HISS predicts that TiHf2Al [P4/mmm, #123] (using the HgHf2Ti cell parameters) (remark: without LO-TO splitting) has a top zone-centre optical mode of 256 cm-1. HSE06 gives Sn2Al2Se3S [Fmm2, #42] (uniaxial ε_[010] = -4.5%, ε⊥ = 0) a theoretical E_gap of 0.00 eV. PET-OMAD-S (machine-learned potential) gives AlIn3P4 [P3m1, #156] a volume per atom of 24.1 A^3/atom. PBEsol+DMFT predicts that Sn4AuNi [P4/mmm, #123] has a theoretical E_gap of 0.00 eV. PBEsol+SOC gives FePt2Ir [Pmmm, #47] (remark: not the ground state) a theoretical E_gap of 0.00 eV. PBEsol predicts that InNbO4 [P2/c] (+4.5% shear strain between [100] and [010]) has a lowest zone-center optical phonon frequency (negative if imaginary) of 111.2 cm-1. PBEsol gives Mg4CdZnO6 [P2/m] a volume per atom of 10.1 A^3/atom. r2SCAN gives NbYS4 [C2/c, #15] a calculated density of 3.951 g/cm³, a mean distance to the closest neighbouring atom of 2.443 Å, an a of 7.870 Å, a lattice parameter b of 13.49 Å, a unit cell dimension c of 6.138 Å and a conventional unit-cell parameter β of 126.9 °. PET-OMat-S (machine-learned potential) predicts that KSbTe2 [R3m, #160] has an elastic stiffness constant C44 of 12.96 GPa, a VRH Poisson's ratio of 0.290, a polycrystalline longitudinal sound velocity of 2.969 km/s, a transverse elastic wave velocity in the polycrystal of 1.613 km/s and a Debye temperature (elastic) of 161.1 K. MACE-MPA-0 (machine-learned potential) gives Mn3Co4Zn [R-3m] an elastic stiffness constant C44 of 76.39 GPa, a VRH Poisson's ratio of 0.272, a polycrystalline longitudinal sound velocity of 5.873 km/s, a transverse elastic wave velocity in the polycrystal of 3.285 km/s and a Debye temperature (elastic) of 477.9 K. HISS predicts that Sc2FePd [P4/mmm] has a volume per atom of 16.4 A^3/atom. LC-ωPBE predicts that Hf2N2S [I4/mmm, #139] has a theoretical E_gap of 7.72 eV. r2SCAN gives 2H-YCuO2 [P63/mmc] (+3.6% shear strain between [11-20] and [1-100]) a mean distance to the closest neighbouring atom of 1.923 Å, a minimum distance from Y to its nearest neighbors of 2.267 Å and a distance from yttrium to the furthest atom in its first coordination sphere of 2.299 Å. GFN1-xTB (tight binding) predicts that 2H-niobium disulphide (+2.4% (0001) biaxial strain, out-of-plane dimension fixed) (remark: doubtful: it relaxed to a cell whose proportions differ from the given one's by over 8%; without LO-TO splitting) has a top zone-centre optical mode of 319 cm-1. As measured, unstrained NbS2 (3-layer polytype, R3m) has a highest zone-centre phonon of 450 cm⁻¹ (Raman spectroscopy). MACE-MPA-0 (machine-learned potential) gives ZnHf4N2S [P-6m2, #187] a B0 of 149 GPa. PBEsol gives ZnPtMo [P4mm, #99] an ab-plane ρ × λ of 9.129 10⁻¹⁶ Ω m², a ρλ figure of merit for c-axis transport of 15.47 10⁻¹⁶ Ω m², a VRH Poisson's ratio of 0.286, a polycrystalline longitudinal sound velocity of 4.963 km/s, a transverse elastic wave velocity in the polycrystal of 2.715 km/s and a Debye temperature (elastic) of 369.5 K. r2SCAN predicts that vanadium disilicide [Fddd, #70] has an electronic DOS in a window of about ±0.2 eV centered on the Fermi energy of 0.423 states/eV per atom. r2SCAN gives PtGeTe [P2_13, #198] an a of 6.296 Å, a calculated density of 10.52 g/cm³, a mean distance to the closest neighbouring atom of 2.580 Å and an average distance from Te to its 4 nearest neighbors of 2.692 Å. PBEsol gives magnesium metavanadate [C2/m, #12] an a of 9.892 Å, a lattice parameter b of 3.463 Å, a unit cell dimension c of 6.994 Å, a calculated density of 3.111 g/cm³, a mean distance to the closest neighbouring atom of 1.734 Å and a conventional unit-cell parameter β of 98.12 °. Measurements on it find a = 9.279, b = 3.502, c = 6.731 Å (powder, X-ray diffraction, on the paper's own axes). PBEsol gives calcium tungsten oxide [I4_1/a, #88] (+1.5% (001) biaxial strain, out-of-plane dimension fixed) a lowest zone-center optical phonon frequency (negative if imaginary) of 81.62 cm-1, an orientationally averaged electronic relative permittivity εr,∞ of 3.845, a n∞ (orientational average) of 1.961 and an optical birefringence (extraordinary minus ordinary) of 0.017. As measured, unstrained CaWO4 (I41/a) has a refractive index of 1.92 (at 430 nm). As measured, unstrained CaWO4 (scheelite, I41/a) has an electronic permittivity of 3.75 (along c) and a size of the birefringence of 0.016 (at 589 nm, natural). PBEsol predicts that Ag4AuZr [P6/mmm, #191] has an electronic DOS in a window of about ±0.2 eV centered on the Fermi energy of 0.545 states/eV per atom, a VRH shear modulus G of 32.44 GPa, a Young's modulus E in the Hill approximation of 89.84 GPa, an elastic stiffness constant C11 of 194.3 GPa, an elastic stiffness constant C12 of 114.8 GPa and an elastic stiffness constant C13 of 67.83 GPa. PBEsol gives AgK3C4N4 [R3c, #161] a B0 of 14 GPa. r2SCAN predicts that In5Ga2P3Bi4 [R3m] has an electronic DOS in a window of about ±0.4 eV centered on the Fermi energy of 0.160 states/eV per atom. MACE-MPA-0+D3(BJ) (machine-learned potential) predicts that HfZr2S3Se3 [P3m1] has an elastic stiffness constant C44 of 6.75 GPa and a VRH Poisson's ratio of 0.271.